Calculated properties

Q: What does r2SCAN give for U₂ReIr₃ [P6₃/mmc]?
A: The G is 73 GPa and the Young's modulus of elasticity is 198 GPa.

Task: estimate the r2SCAN result for CaYMnC₂ [Pnma].
Answer: G 54 GPa and Young's modulus of elasticity 135 GPa

Q: What does r2SCAN give for Zr₄IrSi₄ [C2/m]?
A: The G is 108 GPa and the Young's modulus of elasticity is 267 GPa.

Task: estimate the r2SCAN+U result for Ca₃Fe₄V₆O₂₄ [P1̄].
Answer: G 37 GPa and Young's modulus of elasticity 99 GPa

Q: What does r2SCAN+rVV10 give for AgHg2InSe4 [I-42m]?
A: The G is 12 GPa and the Young's modulus of elasticity is 33 GPa.

Q: What does r2SCAN+D4 give for C6H4N6Se2 [P-1]?
A: The G is 10 GPa and the Young's modulus of elasticity is 24 GPa.

Q: What does r2SCAN give for ScCoPdIn [F4̄3m]?
A: The G is 61 GPa and the Young's modulus of elasticity is 157 GPa.

Task: estimate the r2SCAN+U result for TiTcO₄ [P2/c].
Answer: G 95 GPa and Young's modulus of elasticity 251 GPa

Task: estimate the r2SCAN+rVV10 result for AgMn₂AlTe₄ [C2].
Answer: G 13 GPa and Young's modulus of elasticity 32 GPa

Q: What does r2SCAN give for Ag2TcBr6 [P-31m]?
A: The G is 9 GPa and the Young's modulus of elasticity is 26 GPa.

Task: estimate the r2SCAN result for MgGeO3 [R-3c].
Answer: G 60 GPa and Young's modulus of elasticity 152 GPa

Task: estimate the r2SCAN result for Zn₃GaN₃ [P2/m].
Answer: G 74 GPa and Young's modulus of elasticity 192 GPa

Q: What does PBEsol give for Mo₃Os₂SiC [Fd3̄m]?
A: The G is 130 GPa and the Young's modulus of elasticity is 345 GPa.

Q: What does r2SCAN+rVV10 give for carbon monoxide (CO) [Pnma]?
A: The G is 2 GPa and the Young's modulus of elasticity is 5 GPa.

Q: What does r2SCAN give for SrLaVO₄ [Cc]?
A: The G is 77 GPa and the Young's modulus of elasticity is 196 GPa.

Q: What does r2SCAN+U give for manganese metasilicate (MnSiO₃) [R3̄]?
A: The G is 85 GPa and the Young's modulus of elasticity is 224 GPa.

Task: estimate the r2SCAN result for WRe₄OsC₃ [P6̄m2].
Answer: G 279 GPa and Young's modulus of elasticity 686 GPa

Task: estimate the PBEsol result for ErCrCoSi₂ [P4/nmm].
Answer: G 75 GPa and Young's modulus of elasticity 193 GPa

Q: What does r2SCAN give for Nb₅Ga₃ [I4/mcm]?
A: The G is 84 GPa and the Young's modulus of elasticity is 218 GPa.

Task: estimate the r2SCAN result for Ti₃W₅Ru₂ [P4/mmm].
Answer: G 124 GPa and Young's modulus of elasticity 321 GPa

Q: What does PBEsol give for Sr3Ti2VN6 [P21/m]?
A: The G is 48 GPa and the Young's modulus of elasticity is 128 GPa.

Task: estimate the r2SCAN result for KNa2NiO2 [I4/mmm].
Answer: G 11 GPa and Young's modulus of elasticity 31 GPa

Task: estimate the r2SCAN result for Sr₇CoRh₂ [Cmc2₁].
Answer: G 12 GPa and Young's modulus of elasticity 30 GPa

Task: estimate the r2SCAN result for LaSc(BH₄)₆ [Fm3̄].
Answer: G 16 GPa and Young's modulus of elasticity 41 GPa

Task: estimate the r2SCAN+U result for α-nickel pyrophosphate [P2₁/c].
Answer: G 67 GPa and Young's modulus of elasticity 172 GPa

Task: estimate the r2SCAN result for Ti₂AlN [P6₃/mmc].
Answer: G 130 GPa and Young's modulus of elasticity 310 GPa
Experimentally, Ti2AlN (P63/mmc) has a shear modulus of 120 GPa (211 MAX phase) and a Young's modulus of 277 GPa (ultrasonic pulse echo).

Task: estimate the r2SCAN result for ordered Ba₀.₃₇₅Sr₁.₆₂₅AlRuO₆ [R3m].
Answer: G 113 GPa and Young's modulus of elasticity 281 GPa

Task: estimate the r2SCAN result for Co2GaAs [P-6m2].
Answer: G 60 GPa and Young's modulus of elasticity 160 GPa

Task: estimate the r2SCAN result for Fe₃Al₂B₂ [Cmmm].
Answer: G 123 GPa and Young's modulus of elasticity 298 GPa

Task: estimate the r2SCAN result for La2CoZn4 [P4/nmm].
Answer: G 25 GPa and Young's modulus of elasticity 68 GPa

Task: estimate the r2SCAN result for CoPd₂CuGe₂ [Pmn2₁].
Answer: G 42 GPa and Young's modulus of elasticity 117 GPa

Q: What does r2SCAN give for MoMn₃C [P4/mmm]?
A: The G is 95 GPa and the Young's modulus of elasticity is 237 GPa.